DFT results

We ran HSE on tetragonal TaRh2Al [P4/mmm] and found that its electronic DOS in a window of about ±0.2 eV centered on the Fermi energy is 0.384 states/eV per atom and its average Fermi velocity is 7.547 10⁵ m/s.
When rhombohedral MgZnTiSnO6 [R3] is calculated with SG4 (remark: doubtful), the me* is 0.97 m_0.
We ran LDA on Sc2O2S [P-3m1] (-4.5% uniaxial strain along [0001]) and found that its calculated lowest direct band-gap energy E_dir is 2.880 eV.
We ran HSE on monoclinic In3AlN4 [Pm] and found that its formation energy from the elements is -0.27 eV/atom.
We ran r²SCAN+SOC on orthorhombic SrPd2Pt2Ag [Imm2] and found that its volume per atom is 18.4 Å³ per atom.
We ran vdW-DF3-opt2 on rhombohedral La2Au [R-3m] and found that its formation energy from the elements is -0.37 eV/atom.
When cubic Nb6InSn [Pm-3] (ε_[001] = -1%, uniaxial) is calculated with r²SCAN+rVV10, the electronic DOS in a window of about ±0.2 eV centered on the Fermi energy is 1.397 states/eV per atom, the energy relative to the unstrained structure is 0.503 meV/atom and the σ (uniaxial, tension positive) is -1.304 GPa.
We ran GGA-PBEsol on tetragonal GaAlPSb [P-4m2] (under an applied pressure of 1.5 GPa) and found that its volume per atom is 23.8 Å³ per atom.
We ran WC on orthorhombic Hf3SeS2 [Cmcm] (remark: doubtful: it includes the strain energy of another functional's geometry) and found that its E_mix (ref. HfSe and HfS, both P63/mmc) is 18.22 meV/atom.
We ran LAK on cubic GaAl3N4 [P-43m] (+1.5% (001) biaxial strain) and found that its energy relative to the unstrained structure is 4.328 meV/atom and its mean in-plane normal stress in the tension-positive convention is 4.345 GPa.
When monoclinic Zr6AlGa2N3 [C2/m] is calculated with GGA-PBEsol (remark: without LO-TO splitting), the top zone-centre optical mode is 528 cm-1.
When tetragonal La2NiC2 [I4/mmm] is calculated with GGA-PBEsol (remark: without LO-TO splitting), the top zone-centre optical mode is 650 cm-1.
When tetragonal RbK3Na4S4 [I4mm] is calculated with AM05, the formation energy from the elements is -1.01 eV/atom.
We ran HSE on rhombohedral Sr4N2HCl [R-3m] and found that its B0 is 47 GPa.
We ran PET-OMat-S (machine-learned potential) on trigonal In4P2AsSb [P3m1] and found that its volume per atom is 29.7 Å³ per atom.
We ran r²SCAN+D3(BJ) on Cu3PS4 [Pmn21] and found that its ε(0) is 9.8.
We ran GGA-PBEsol on tetragonal Cs2Li4Br5Cl [I-42m] (under +1.2% shear between [100] and [001]) and found that its energy relative to the unstrained structure is 0.154 meV/atom and its shear component of the stress tensor is 0.146 GPa.
We ran r²SCAN on Nb5Ni [Cmmm] (+1% biaxial strain in the (001) plane) and found that its calculated band-gap energy is 0.00 eV.
We ran PET-MAD-S 1.6 (machine-learned potential) on trigonal KAgHfF6 [P312] (remark: without LO-TO splitting) and found that its top zone-centre optical mode is 573 cm-1.
We ran GGA-PBEsol on tetragonal ScPd2Cu [P4/mmm] and found that its formation energy from the elements is -0.72 eV/atom.
When zinc-blende cadmium monosulfide [F-43m] (ε_[001] = -2%, uniaxial) is calculated with r²SCAN+D3(BJ), the volume per atom is 24.9 Å³ per atom. Experimentally, unstrained CdS (F-43m) has a volume of 24.81 Å³/atom (diffraction).
We ran PET-OMat-S (machine-learned potential) on rhombohedral Mg2Cu3S4Te [R3m] (ε_[0001] = -1.5%, uniaxial) and found that its volume per atom is 21.2 Å³ per atom.
We ran BEEF-vdW on cubic LiTiPdTl [F-43m] and found that its B0 is 93 GPa.
When IrZnCuGa [F-43m] is calculated with optB88-vdW, the electronic DOS in a window of about ±0.2 eV centered on the Fermi energy is 0.397 states/eV per atom and the average Fermi velocity is 8.022 10⁵ m/s.